Formula  Symmetry  Case  Method  Remark  Result  observed
Hf3Rh3SiGe2  P-6  -  vdW-DF-cx  -  calculated energy band gap 0.00 eV  -
Si5C3Ge2(100) surface  C2  15.3 Å film  HSE06@PBE  -  calculated direct gap E_g,dir 0.915 eV  -
Si2GeN4  Fd-3m  -  PET-OMAD-S (machine-learned potential)  -  ΔE_f -0.89 eV atom⁻¹  -
MgZnSi2O6  R3  -  rigid-ion Morse (force field)  -  G_Hill 78.36 GPa; Young's modulus (Voigt–Reuss–Hill average) 207.2 GPa; elastic stiffness coefficient c11 369.2 GPa; elastic stiffness coefficient c12 159.9 GPa; elastic stiffness coefficient c13 82.17 GPa; elastic stiffness coefficient c33 364.0 GPa  -
Ta2O5(010) surface  Pmmn  6.6 Å film  r2SCAN  -  electron affinity χ 3.49 eV  Ta2O5 (phase not stated): electron affinity = 3.2 eV
Y2GeI2  R-3m  sheet, 2 layers  PBE+D3(BJ)  doubtful: the gap is so narrow that the bands may be crossed or inverted  calculated direct gap E_g,dir 0.479 eV  -
wurtzite BP  -  neutral V(P), 48-atom cell  PBEsol  -  average outward displacement of the defect's nearest neighbors 0.077 Å; largest displacement magnitude among host-lattice atoms 0.114 Å  -
alpha-cristobalite SiO2  P41212  -  r2SCAN  -  B_0 15 GPa  bulk modulus = 11.5 GPa (single crystal, X-ray diffraction under pressure)
Ti3V2Si3  P63/mcm  neutral Ti(V), 32-atom cell  r2SCAN  -  electronic density of states near the Fermi level (within about 0.4 eV) 0.610 states/eV per atom  -
zinc-blende GaAs  F-43m  (110) surface, 22.4 Å film  PBE  -  electron affinity χ 4.31 eV  electron affinity = 4.07 eV (single crystal, (110) face, photoelectric threshold minus gap)
MnCo2(0001) surface  P-3m1  5.9 Å film  r2SCAN  doubtful  electronic density of states near the Fermi level (within about 0.2 eV) 1.408 states/eV per atom  -
1T-HfSe2  P-3m1  2D form, 3 layers  PBE+D3(BJ)  -  energy of cleavage 0.47 J/m²  -
NiO8ICl  R3  2D form, 2 layers  r2SCAN+rVV10  -  m_e* 0.66 m_0  -
tetragonal MgF2  -  -  PBEsol  -  a 4.639 Å; c-axis lattice parameter 3.062 Å; crystallographic density D_x 3.140 g/cc; mean nearest-neighbor separation 1.990 Å; closest atom–atom distance 1.990 Å  a = 4.621, c = 3.052 Å (rutile), density = 3.18 g/cm³ (Irtran 1)
InCu3O2  R-3m  -  MACE-MPA-0 (machine-learned potential)  -  V/N 16.0 A^3/atom  -
Ag3O4  P21/c  neutral V(O) (site 1 of 2), 28-atom cell  PBEsol  -  electronic density of states near the Fermi level (within about 0.4 eV) 0.389 states/eV per atom  -
GaAlP2(11-20) surface  R3m  7.8 Å film  HSE06@PBE  -  ionization energy 6.04 eV  -
K2RbCl3(110) surface  I4/mmm  12.7 Å film  HSE06@PBE  -  calculated direct gap E_g,dir 6.178 eV  -
Li4Pt4ZnGa7  Fd-3m  far pair  PBE  doubtful  electronic density of states near the Fermi level (within about 0.4 eV) 0.240 states/eV per atom  -
Ag12Sn3Sb  Pmm2  -  PBEsol  -  electronic density of states near the Fermi level (within about 0.4 eV) 0.261 states/eV per atom  -
Cd3ZnTeS3  R3m  -  PET-MAD-S 1.6+D3(BJ) (machine-learned potential)  -  B_0 58 GPa  -
aurostibite (AuSb2)  -  neutral V(Au), 24-atom cell, Au-rich  PET-OMat-S (machine-learned potential)  -  formation energy 1.17 eV  -
KIF4  Fmmm  Te(I), 1 in 4  LDA  -  substitutional energy -0.44 eV  -
xenotime YPO4  I41/amd  (110) surface, 12.2 Å film  PBEsol  -  ionization energy 7.43 eV  -
FeSi-type PtAl  -  neutral V(Al), 32-atom cell  WC  doubtful  electronic density of states near the Fermi level (within about 0.4 eV) 0.333 states/eV per atom  -
Zn3SSe2  P3m1  -  GLLB-SC  -  calculated direct gap E_g,dir 2.280 eV  -
LuAlO3  R3c  (11-20) surface, 10.5 Å film  PBE  -  ionization energy 6.28 eV  -
SnGeO4  Cmmm  Hf(Ge), 1 in 4  HSE06@PBE  -  calculated maximum gap around the Fermi energy 3.100 eV; calculated energy gap between occupied and unoccupied states 3.100 eV  -
Co2FeSi  Fm-3m  -  PBE  -  maximum site-projected spin moment 2.782 Bohr magnetons  ordered moment = 2.6 μB (L2_1 full Heusler, for Fe, 300 K, XMCD at L2)
Ge3Si2C3  P3m1  neutral V(C) (site 1 of 3), 32-atom cell, from the pure elements  MACE-MPA-0 (machine-learned potential)  -  formation energy 0.66 eV  -
Ge2BiSbTe5  Cm  (010) surface, 12.3 Å film  HSE06  doubtful: the k-mesh, or the interpolation on it, may be too coarse  calculated direct gap E_g,dir 1.204 eV  -
Ge2Si(100) surface  Pmn21  8.0 Å film, hydrogen-capped  PBE  -  electron affinity χ 3.34 eV  -